{"compound": "C2Ge2Si3Sn", "space_group": "Cm, no. 8", "system": "at p = 6 GPa", "method": "WC", "density of states within about 0.2 eV of the Fermi level [states/eV per atom]": 0.221}
{"compound": "Al7Cu4Ir", "space_group": "Cmm2, no. 35", "system": "at p = 16 GPa", "method": "r2SCAN", "density of states within about 0.4 eV of the Fermi level [states/eV per atom]": 0.273}
{"compound": "Fe2Ni3Pt5", "space_group": "C2/m, no. 12", "system": "+2% [010] uniaxial strain", "method": "PBEsol", "volume [Å³/atom]": 13}
{"compound": "Al3AsN2", "space_group": "I-4m2, no. 119", "system": "(001) biaxial strain, ε = -1.5%", "method": "PBEsol", "volume [Å³/atom]": 14}
{"compound": "Cu2SiSe3", "space_group": "Cc", "system": "-2.4% biaxial strain in the (010) plane, other dimensions held", "method": "HSE06", "calculated band gap [eV]": 1.7}
{"compound": "Ga3Hg3Se4Te2", "system": "atomically thin sheet", "method": "r2SCAN", "energy of formation [eV/atom]": -0.3}
{"compound": "1T-PtS2", "space_group": "P-3m1", "system": "+2.25% shear strain between [1-100] and [0001]", "method": "r2SCAN+D3(BJ)-ATM", "energy relative to the unstrained cell [meV/atom]": 0.578, "shear stress [GPa]": 0.421}
{"compound": "CdO2Pb4S12Sr4Zn", "space_group": "P-4, no. 81", "method": "PBEsol", "remark": "doubtful", "mean electronic relative permittivity": 7.074, "long-wavelength refractive index (mean over directions)": 2.660}
{"compound": "CuInSn8", "space_group": "C222, no. 21", "system": "in the unit cell of CuAuSn8", "method": "PBEsol", "remark": "doubtful", "density of states within about 0.2 eV of the Fermi level [states/eV per atom]": 0.475}
{"compound": "AlCu2InS2Se2", "space_group": "P1, no. 1", "system": "at p = 4.5 GPa", "method": "r2SCAN", "hole mass (harmonic mean over directions) [m_e]": 0.488}
{"compound": "I4Na2Pb", "space_group": "Imma, no. 74", "system": "Imma ordering, 46% unlike pairs", "method": "r2SCAN", "volume [Å³/atom]": 39}
{"compound": "NScTi2", "space_group": "R-3m, no. 166", "method": "PBEsol", "bulk modulus [GPa]": 123}
{"compound": "Mn2N", "space_group": "Pnnm, no. 58", "system": "+2% biaxial (001) strain at constant perpendicular cell length", "method": "WC", "density of states within about 0.2 eV of the Fermi level [states/eV per atom]": 0.621, "spin polarisation near the Fermi level [%]": -18.56, "largest spin moment on one atom [μB]": 2.313, "experimental value": "unstrained Mn2N (orthorhombic, Pbcn): ordered moment = 1.6 μB (for Mn, 120 K)"}
{"compound": "Ni2In-type BaF2", "system": "at p = 12 GPa", "method": "WC", "calculated smallest direct gap [eV]": 5.866, "experimental value": "BaF2 (Fm-3m) at ambient pressure: smallest direct gap = 11.0 eV (far-UV reflectance)"}
{"compound": "Cu4Pd", "space_group": "C2/m, no. 12", "method": "PBEsol", "volume [Å³/atom]": 12, "experimental value": "Cu4Pd (P42/m): volume = 12.44 Å³/atom (diffraction)"}
{"compound": "CoGa2HgSr", "space_group": "P4/mmm, no. 123", "method": "rSCAN", "density of states within about 0.2 eV of the Fermi level [states/eV per atom]": 0.586}